Benchmark for PbFCl-type TbOCl

Formation energy: calculated: PBE -3.087 eV/atom; MACE-MPA-0 (machine-learned potential) -3.223 eV/atom; r2SCAN -3.461 eV/atom; PBEsol -3.099 eV/atom | experiment: -981.8 kJ/mol, or -3.392 eV/atom (formation enthalpy, powder, average of published experimental values); -985 kJ/mol, or -3.4 eV/atom (formation enthalpy, 298 K)
Lattice constant c: calculated: PBEsol 6.606 Å | experiment: 6.645 Å (tetragonal)
Lattice constant a: calculated: PBEsol 3.876 Å | experiment: 3.928 Å (293 K, powder X-ray diffraction); 3.927 Å (PbFCl type); 3.921 Å (PbFCl type)